Computed values

MoCo3 [Pm-3m] | r2SCAN | calculated band-gap energy: 0.00 eV
SiO2 (silica) [I-42d] | PBEsol | cell volume per atom: 15.2 A^3/atom [measured: SiO2 (P3121): volume 12.58 Å³/atom (diffraction)]
Rb2TeBr4I2 [C2/m] | LDA | average high-frequency dielectric constant: 4.460 | direction-averaged n(0): 2.112
In2GaAlP2As2 [Cm] | AM05 | calculated band-gap energy: 0.57 eV
ScGaAlN3 [Imm2], at a pressure of 7.5 GPa | r2SCAN | lowest zone-center optical phonon frequency (negative if imaginary): 180.3 1/cm | directionally averaged lattice thermal conductivity κL at 300 K: 11.19 W/(m K) | mean phonon thermal conductivity κph at 300 K, excluding phonon-isotope scattering: 11.22 W/(m K)
Ag2O3 [Fdd2] | LDA | enthalpy of formation: -0.26 eV/atom [measured: formation enthalpy 33.9 kJ/mol (298 K)]
DyNi2O6 [P-31m] | r2SCAN | magnetic moment per atom: 0.67 μ_B/atom
LiBaN [P4_2/mmc] | PBEsol | enthalpy of formation: -0.48 eV/atom